Within HSE12, Se in C2221 (-3% uniaxial strain along [010]) is found to have a calculated direct band gap of 2.354 eV and a hole effective mass m_h* harmonically averaged over directions of 0.825 m_0. In the lab, unstrained Se (P3221) shows a smallest direct gap of 1.95 eV (at an unstated temperature). In the lab, unstrained Se (trigonal, P3121) shows a hole mass of 1.4 m_e (density-of-states).
Within GW (G0W0 from r2SCAN), CdGaPSe in R3m is found to have a calculated direct band gap of 1.635 eV.
Within HSE03, K₃VTe₄ (potassium vanadium telluride) in I4̄3m, cubic is found to have a calculated direct band gap of 1.199 eV.
brookite (TiO₂) ([100] axis strained uniaxially by +0.75%) was studied in HSE06 hybrid DFT, where its calculated direct band gap equals 3.780 eV. In experiments on unstrained TiO2 (brookite, Pbca), the band gap is 3.2 eV.
Within HSE06+D3, RuO4 in C2/c (+2% biaxial strain in the (001) plane, other dimensions held) is found to have a calculated direct band gap of 3.965 eV, a total energy per atom referenced to zero strain of 0.109 meV/atom and a mean in-plane stress σ_∥ (positive = tensile) of 0.409 GPa.
Within HSE06+D3(BJ), HfO₃ (hafnium oxide) in Cmcm, orthorhombic ((010) biaxial strain, ε = -0.5%) is found to have a calculated direct band gap of 5.534 eV and a median optical transition energy of 12.01 eV.
BeCd₆S₇ (beryllium cadmium sulfide) in R3, rhombohedral was studied in GW (G0W0 from r2SCAN), where its calculated direct band gap equals 2.552 eV.
Within MN15, Xe in Im3̄m, cubic is found to have a calculated direct band gap of 7.835 eV. Experiment gives Xe (solid, Fm-3m) a band gap of 9.33 eV.
ordered GeSe₀.₂₅Te₀.₇₅ in Cm, monoclinic ((001) biaxial strain, ε = -1.2%) was studied in HSE12, where its calculated direct band gap equals 1.074 eV.
ordered AuI₂Br₀.₅Cl₀.₅ in Pm, monoclinic was studied in DSH, where its calculated direct band gap equals 2.010 eV.
Ga₂Al₂NP₃ in Cm, monoclinic was studied in TASK, where its calculated direct band gap equals 1.424 eV.
Within B3LYP+SOC, C8H14O6S2 in P-1 is found to have a calculated direct band gap of 6.482 eV.
Hf₂N₂Se in P6₃/mmc, hexagonal was studied in HSE06 hybrid DFT, where its calculated direct band gap equals 2.823 eV.
Within HSE06+D3, Ag2Bi2O2SSe in P4mm is found to have a calculated direct band gap of 1.547 eV.
Within r2SCAN0, Cd₃STe₂ in Imm2, orthorhombic is found to have a calculated direct band gap of 2.376 eV.
Within rVV10, C₂₀Cl₁₄N₄ in P1̄, triclinic (under 3 GPa) is found to have a calculated direct band gap of 1.181 eV.
NaFeS2 in I-42d was studied in HSE06 hybrid DFT, where its calculated direct band gap equals 2.738 eV and its maximum site-projected spin moment equals 3.760 μ_B.
ordered RbTe₀.₅Se₀.₅S₂ in P1, triclinic was studied in HSE06 hybrid DFT, where its calculated direct band gap equals 2.092 eV.
ordered BaLaCuSe₁.₅S₁.₅ in Pm, monoclinic ((001) biaxial strain, ε = +4.5%) was studied in HSE06 hybrid DFT, where its calculated direct band gap equals 2.030 eV, its total energy per atom referenced to zero strain equals 29.39 meV/atom and its mean in-plane stress σ_∥ (positive = tensile) equals 3.364 GPa.
YZrSbO6 in P312 was studied in PBEsol+SOC, where its calculated direct band gap equals 3.237 eV.
Within TASK, Bi2Se3 in P31c (+2% biaxial strain in the (10-10) plane, other dimensions held) is found to have a calculated direct band gap of 1.822 eV. In the lab, unstrained Bi2Se3 (tetradymite type, R-3m) shows a band gap of 0.28 eV.
Within r2SCAN0, Sn₂BiSbS₅ in Cmc2₁, orthorhombic is found to have a calculated direct band gap of 1.718 eV.
Within DFT (PBEsol), CsScH2P2O8 in P21/c (+4.5% uniaxial strain along [100], other dimensions held) is found to have a calculated direct band gap of 4.863 eV.
BaCu₂O₄ (barium copper oxide) in I4₁/a, tetragonal was studied in HSE06 hybrid DFT, where its calculated direct band gap equals 2.183 eV.
K₂NiH₄ (potassium nickel hydride) in I4/mmm, tetragonal was studied in HSE06 hybrid DFT, where its calculated direct band gap equals 3.149 eV.
BaSeP₂O₈ in C2/m, monoclinic was studied in HSE06 hybrid DFT, where its calculated direct band gap equals 4.546 eV.
CsKTeSe in P3m1 (-1.2% uniaxial strain along [11-20]) was studied in PBEsol0, where its calculated direct band gap equals 2.350 eV.
Within HSE06+D3, C₇H₈N₄S in P2₁, monoclinic ((001) biaxial strain, ε = -2%) is found to have a calculated direct band gap of 3.851 eV.
Within HSE06 hybrid DFT, stannite Cu₂ZnGeSe₄ ((110) biaxial strain, ε = +1.5%) is found to have a calculated direct band gap of 0.770 eV, a total energy per atom referenced to zero strain of 3.708 meV/atom and a mean in-plane stress σ_∥ (positive = tensile) of 1.788 GPa. When unstrained Cu2ZnGeSe4 (I-4) is measured, the band gap is 1.38 eV (powder, diffuse reflectance).
SnHgS₂ (tin mercury sulfide) in P3m1, trigonal was studied in HSE12, where its calculated direct band gap equals 1.407 eV.
Within r2SCAN meta-GGA, BaAl4O7 in C2/c is found to have a calculated direct band gap of 4.350 eV.
TiZr₂S₅Se in Cm, monoclinic was studied in HSE06+D3(BJ), where its calculated direct band gap equals 1.337 eV and its median optical transition energy equals 4.150 eV.